DFT results

Crystal	Space group	System	Method	Result	observed
InGa2AlSb4	Amm2	-3% biaxial strain in the (100) plane	DFT-HSE06	calculated band-gap energy 0.66 eV	-
Y2CN2O2	P6_3/mmc, No. 194	[0001] axis strained uniaxially by +2.25%	DFT-r2SCAN	strain energy per atom 4.185 meV atom⁻¹; uniaxial normal stress (compression negative) 4.288 GPa	-
antipolar orthorhombic ZrO2	-	-	MACE-MPA-0 (machine-learned potential)	heat of formation -3.51 eV per atom	ZrO2 (phase not stated): formation enthalpy = -1080 kJ/mol (298 K)
cubic KTaO3	-	Pm-3m starting model	RS-DDH	calculated minimum direct band gap 4.548 eV	smallest direct gap = 4.15 eV (295 K, spectroscopic ellipsometry)